Cr2GaC (P63/mmc): calculated and measured properties

Band gap. Experiment gives 0 eV (Cr2AlC type, a metal, no gap). Calculations give 0.00 eV with r2SCAN meta-GGA.

Density. Measurements give 6.81 g/cm³ (theoretical density from lattice parameters). Calculations give 6.5 g/cm³ with r2SCAN meta-GGA.

Lattice constant a. In the lab it is 2.885 Å (295 K, powder XRD), 2.88 Å and 2.884 Å (powder XRD). Calculations give 2.997 Å with LAK, 2.986 Å with r2SCAN0, 2.963 Å with r2SCAN meta-GGA, 2.807 Å with DFT-LDA, 2.951 Å with MS2, 2.833 Å with DFT (PBEsol), 2.991 Å with HSE06 hybrid DFT, 2.953 Å with r2SCAN+D4, 2.971 Å with r2SCANh, 2.86 Å with vdW-DF3-opt2, 2.968 Å with vdW-DF2, 2.968 Å with PBE0, 2.877 Å with DFT (PBE) and 2.843 Å with PBE+D3.

Lattice constant c. Experiment gives 12.61 Å and 12.651 Å (Cr2AlC type). Calculations give 12.52 Å with DFT (PBE), 12.77 Å with LAK, 12.38 Å with DFT (PBEsol), 12.38 Å with AM05, 12.47 Å with r2SCAN meta-GGA, 12.6 Å with BLYP, 12.42 Å with optB86b-vdW, 12.73 Å with B3LYP, 12.43 Å with rev-vdW-DF2, 12.46 Å with MS2, 12.54 Å with HSE06+D3, 12.71 Å with PBE0, 12.26 Å with DFT-LDA and 12.89 Å with HSE06 hybrid DFT.

Bulk modulus. In the lab it is 188 GPa (MAX phase). Calculations give 177 GPa with rev-vdW-DF2, 168 GPa with DFT (PBE), 204 GPa with AM05, 143 GPa with r2SCAN meta-GGA, 128 GPa with HSE06 hybrid DFT, 155 GPa with BEEF-vdW, 193 GPa with DFT (PBEsol), 149 GPa with RPBE, 138 GPa with BLYP, 217 GPa with DFT-LDA, 190 GPa with revPBE+D3, 127 GPa with vdW-DF2, 148 GPa with r2SCAN+D3 and 178 GPa with optB86b-vdW.